PET-OMAD-S (machine-learned potential) gives TaWGe (space group P3m1) (remark: without LO-TO splitting) a highest Γ-point phonon frequency of 224 cm-1.
DFT (PBEsol) gives NiSi (space group Pmmn, No. 59) (+2.4% strain along [010], no Poisson relaxation) (remark: without LO-TO splitting) a highest Γ-point phonon frequency of 405 cm-1. In experiments on NiSi (Pnma), the highest zone-centre phonon is 398 cm⁻¹ (film, Raman scattering at room temperature).